At the optB88-vdW level, Y3Ir2AgIn3 (P-62m) shows a DOS within ~0.2 eV of EF of 0.667 states/eV per atom.

At the r2SCAN-L level, AlO (Imm2) shows a theoretical energy band gap of 2.49 eV.

According to PET-MAD-S 1.6 (machine-learned potential), LaRhTl4Si2 (P4/mmm) (remark: doubtful: it relaxed to a cell whose proportions differ from the given one's by over 8%) has a cell volume per atom of 23.9 Å3/atom.

According to BEEF-vdW, Fe2Pt7 (P-31m) (+1.5% uniaxial strain along [0001]) has a magnetic moment per atom of 0.96 μ_B/atom.

At the r²SCAN level, FeCo3Ni12 (P4/mmm) (remark: doubtful: it includes the strain energy of another functional's geometry) shows an E_form of -0.02 eV per atom.

Experiment gives Al0.8Sc0.2N (wurtzite, P63mc) a refractive index of 2.124 (film, at 1550 nm, in the basal plane, prism coupling). At the HSE level, ScAl4N5 (Immm) (-1.2% biaxial strain in the (001) plane) shows a spectral reflectance at 589 nm of 15.97 %, a RI at 589 nm of 2.331, an optical constant k at λ = 589 nm of 0.000, a RI at 193 nm of 2.789 and an optical constant k at λ = 193 nm of 0.609.

At the PBEsol+DMFT level, RuAl4Ni5 (P3m1) shows a theoretical energy band gap of 0.00 eV.

According to optPBE-vdW, Sc2Bi2Sb2Te9 (Cm) (P = 1 GPa) has a theoretical energy band gap of 0.51 eV.

At the EAM (force field) level, ZrPdAl (Imma) (remark: without LO-TO splitting) shows a highest optical phonon frequency at Γ of 383 cm⁻¹.

According to LDA+U, CrAsSe (Pca21) (spins parallel) has a theoretical energy band gap of 0.52 eV.

At the HSE level, Zn2Hg3Te5 (I-4m2) shows a theoretical energy band gap of 0.77 eV.

According to SevenNet-l3i5 (machine-learned potential), Zr4B2SbS (P-6m2) has an elastic tensor component C44 of 79.21 GPa, an isotropic Poisson ratio (VRH) of 0.297, a longitudinal acoustic velocity (polycrystalline average) of 5.819 km s⁻¹, a polycrystalline transverse sound velocity of 3.125 km s⁻¹ and a θD from elastic constants of 397.7 K.

According to SCAN+rVV10, Hf2Ti2Al3 (P6/mmm) has a DOS within ~0.2 eV of EF of 0.472 states/eV per atom.

According to GGA-PBEsol, Tl2ZnS2 (Ibam) has an E_form of -0.43 eV per atom.

Measurements on PtGe (Pnma) find a formation enthalpy of -91 kJ/mol (by direct synthesis calorimetry). According to MACE-MPA-0 (machine-learned potential), PtGe (platinum monogermanide) (P63/mmc) has an E_form of -0.46 eV per atom.

According to r²SCAN, CoFe7 (Fm-3m) has a cell length a of 7.255 Å, a ρ of 7.826 g/cm³ and a mean NN distance of 2.565 Å.

According to r²SCAN, TaPtCu2 (Pmmn) has a ρ of 14.86 g/cm³, a mean NN distance of 2.619 Å, a cell length a of 4.449 Å, a unit-cell parameter b of 5.483 Å, a c lattice constant of 4.610 Å and an average of the 12 shortest interatomic distances from the Pt site of 2.711 Å.

At the HSE level, NaBaAgGeS4 (I-4) (remark: doubtful) shows an average electron effective mass of 0.29 mₑ.

At the OFR2 level, HfPt2SSe5 (Cm) shows a theoretical smallest valence-to-conduction band gap at the same k-point of 0.958 eV.

According to r²SCAN, CoPt3 (Pm-3m) (+2% (110) biaxial strain) (remark: doubtful: the cells may be in different spin or electronic states, so their differences needn't come from the stated change) has an average in-plane stress (tensile positive) of 7.947 GPa.

According to N12, TiIr (P4/mmm) has a DOS within ~0.2 eV of EF of 1.028 states/eV per atom and an avg. Fermi velocity vF of 4.122 10⁵ m/s.

According to WC, CrO (chromium(II) oxide) (P42/mmc) has a theoretical energy band gap of 0.57 eV.

According to HSE12s, Sc4Hf2TlIn (P4/mmm) has a theoretical energy band gap of 0.00 eV.

At the HSE level, Hf4ZrTiN4O6 (Cm) shows a theoretical smallest valence-to-conduction band gap at the same k-point of 3.697 eV and an optical transition energy (median) of 8.383 eV.

When YH3 (hexagonal, P-3c1) is measured, the density is 3.946 g/cm³. According to HSE, YH3 (Pmmn) has a ρ of 4.367 g/cm³, a mean NN distance of 2.135 Å, a cell length a of 3.716 Å, a unit-cell parameter b of 4.741 Å, a c lattice constant of 3.968 Å and an average of the 10 shortest interatomic distances from the H site of 2.293 Å.

At the WC level, Hf2Zr4FeSn2 (Amm2) (remark: doubtful: it includes the strain energy of another functional's geometry) shows an E_form of -0.39 eV per atom.

At the r²SCAN level, Y2Co4In3 (P-3m1) shows an E_form of -0.14 eV per atom.

At the MVS level, TaNb2Mo3 (I4/mmm) shows a DOS within ~0.4 eV of EF of 0.713 states/eV per atom.

At the PBEsol+DMFT level, Co3PtNi2 (P3m1) shows a maximum long-time d-shell magnetic moment in the paramagnetic phase of 1.063 μB, a maximum instantaneous local moment of a d shell of 1.712 μB and a m*/m_band of 2.403.

According to HSE, MnAs2O6 (P-31m) (↑↑↓ spin order) has a maximum spin magnetic moment on a single atom of 4.619 μB and an energy difference ΔE with respect to the FM-initialised solution of -4.626 meV per Mn atom.

At the SevenNet-l3i5 (machine-learned potential) level, ordered Sc0.25In0.5Al0.25N (P4/mmm) shows a cell volume per atom of 11.8 Å3/atom.

According to WC, VCo (Pm-3m) (+1.5% axial strain in the [111] direction) has a magnetic moment per atom of 0.91 μ_B/atom.